tetragonal CdSiN2 (I-42d) by HSEsol -> calculated smallest direct band-gap energy E_g,dir 3.67 eV, crystal density 6.09 g/cm³, energy relative to competing phases 54 meV per atom
monoclinic Ce3U2O10 (C2/m) by r2SCAN+U -> formation energy per atom -3.8 eV per atom
Sr2FeAuO6 (C2/m) by r2SCAN+U -> net magnetization 0.0 Bohr magnetons per atom
tetragonal Cr5Ga3 (I4/mcm), double counting: fixed, kelvin: 600 by PBEsol+DMFT at 600 K with a fixed double counting -> share of the density of states projected onto magnetic ions at the poorer gap edge in dynamical mean-field theory (0 if there is no gap or a wide band sets it) 0.0 %
rhombohedral NiCrSe2 (R3m) by DFT-r2SCAN -> crystal density 6.09 g/cm³, energy of cohesion 3.82 eV per atom, density of states at the Fermi level 0.501 per eV per atom
Sc2S3-type Lu2Se3 by r2SCAN+rVV10 -> formation energy per atom -2.1 eV per atom
tetragonal Zr2Bi (I4/mmm) by DFT-PBE -> V/N 24 A^3/atom
cubic K3AgO (Pm-3m) by DFT-HSE06 -> calculated band gap E_g 1.4 eV
hexagonal Sc3OsAl3Si2 (P-62m) by DFT-r2SCAN -> formation energy per atom -0.8 eV per atom
hexagonal Zr4Ti5Al3 (P-6m2) by DFT-r2SCAN -> V/N 19 A^3/atom
tetragonal Mn2Fe2Co3Ni (P4/mmm), transition: Curie by PBE force theorem, mean field -> Curie temperature T_C in the mean-field approximation (force theorem) 2108 K
tetragonal VBe12 (I4/mmm) by DFT-PBE -> V/N 8 A^3/atom
orthorhombic Mg2AgTl (Cmcm) by DFT-r2SCAN -> crystal density 6.93 g/cm³, energy relative to competing phases 93 meV per atom, energy of cohesion 2.13 eV per atom, density of states at the Fermi level 0.26 per eV per atom
tetragonal WMoNi4Ir2 (P4/mmm) by DFT-r2SCAN -> formation energy per atom -0.1 eV per atom
monoclinic LiIn2SbO6 (Pc) by DFT-r2SCAN -> crystal density 6.26 g/cm³, energy relative to competing phases 33 meV per atom, energy of cohesion 4.43 eV per atom
nitratine (NaNO3) by DFT-r2SCAN -> V/N 12 A^3/atom; vs measured: volume 12.50 Å³/atom (diffraction)